| Crystal | Space group | System | Method | Result | expt. |
|---|---|---|---|---|---|
| lead niobate | C2/m, #12 | (001) biaxial strain, ε = +3% | r2SCAN | volume 15.3 A^3/atom | unstrained PbNb2O6 (R3m): volume 13.62 Å³/atom (diffraction) |
| Li2MgCdBiSb | Pmm2, #25 | - | r2SCAN | theoretical density 5.231 g/cc; avg. NN distance rNN 2.900 Å; mean separation ⟨d⟩ between bismuth and its 8 closest neighbors 2.933 Å; mean separation ⟨d⟩ between antimony and its 8 closest neighbors 2.901 Å | - |
| LaPtZn | P-6m2, #187 | - | TM | D(E) averaged from about 0.2 eV below to about 0.2 eV above EF 0.637 states/eV per atom; average electron speed at the Fermi level 4.670 10⁵ m/s | - |
| ordered CaCuP0.5As0.5 | P-6m2, #187 | +0.8% uniaxial strain parallel to [1-100] | r2SCAN | cell parameter a 4.110 Å; unit-cell edge length c 7.901 Å; theoretical density 4.522 g/cc; avg. NN distance rNN 2.595 Å; shortest P–neighbor distance in the first coordination shell 2.363 Å; longest P–neighbour distance in the first coordination sphere 2.376 Å | - |